| Formula | Space group | Case | experimental value | Theory | Remark | Result |
|---|---|---|---|---|---|---|
| Cs2UO2Cl4 | C2/m | +4.5% biaxial strain in the (010) plane | - | M05 | - | computed band-gap energy 5.07 eV |
| Rh₄BiP₃S₄ | P1 | P1 order with 42% unlike pairs | - | DFT (r2SCAN) | - | CBM effective mass 1.35 m_0 |
| InAlPSb | P2₁/m | +1% biaxial strain in the (001) plane | - | DFT (r2SCAN) | - | maximum distance from Al to its first-shell neighbors 2.556 Å; lattice strain Δd/d0 of the (001) planes -0.857 % |
| Ti2SnSiO8 | Imm2 | - | - | SCAN | - | computed band-gap energy 2.07 eV |
| dolomite CaMgC₂O₆ | - | +0.8% uniaxial strain along [11-20] | unstrained CaMgC2O6 (R-3): highest zone-centre phonon = 1441 cm⁻¹ (295 K, Raman) | DFT (r2SCAN) | without LO-TO splitting | maximum zone-center phonon frequency (no LO-TO splitting) 1452 cm⁻¹ |
| Al₄Te₂SeS | R3m | - | - | B1WC | - | computed band-gap energy 1.75 eV |
| copper cobalt iodide Cu₂CoI₄ | Fmm2 | - | - | MACE-MPA-0 (machine-learned potential) | - | G_Hill 9.14 GPa; isotropic Young's modulus in the Voigt–Reuss–Hill (VRH) scheme 23.31 GPa; νH 0.275; isotropic aggregate VP 2.385 km/s; vt (polycrystal) 1.328 km/s; Debye temperature from elastic constants 139.0 K |
| lanthanum copper oxide LaCuO₃ | Pm-3m | - | - | vdW-DF-cx | doubtful: it includes the strain energy of another functional's geometry | ΔHf -2.20 eV per atom |
| rubidium lithium gold hydride Rb₂LiAuH₆ | I4/mmm | - | - | DFT (r2SCAN) | - | mh* (harmonic average over directions) 0.881 m_0 |
| NiAg intermetallic | Pmma | spins alternating (010) planes | - | DFT (r2SCAN) | - | DOS within ~0.4 eV of EF 1.274 states/eV per atom; largest local magnetic moment (spin contribution) 0.434 μB |
| Ta₃Pb intermetallic | I-42m | - | - | r2SCAN+SOC | - | average volume per atom 20.0 Å^3/atom |
| scandium gallium aluminum nitride Sc₃GaAl₂N₆ | Cm | +0.8% uniaxial strain along [001] | - | SCAN | - | computed min. direct gap 3.169 eV |
| La₃GeS₂ | C2/m | C2/m order | - | DFT (r2SCAN) | - | computed band-gap energy 0.00 eV |
| strontium hafnium lead oxide SrHfPb₂O₆ | F-43m | - | - | GAM | - | average volume per atom 15.1 Å^3/atom |
| Na2Sb2SeS3 | Pm | - | - | PET-OMAD-S (machine-learned potential) | - | average volume per atom 23.1 Å^3/atom |
| mercury fluoride HgF₂ | Pnma | - | - | DFT (r2SCAN) | - | crystallographic density Dx 10.12 g cm⁻³; average nearest-neighbor distance 2.335 Å; cell parameter a 6.002 Å; unit-cell parameter b 3.658 Å; lattice constant c 7.134 Å; average distance from the Hg site to its 7 nearest neighbors 2.394 Å |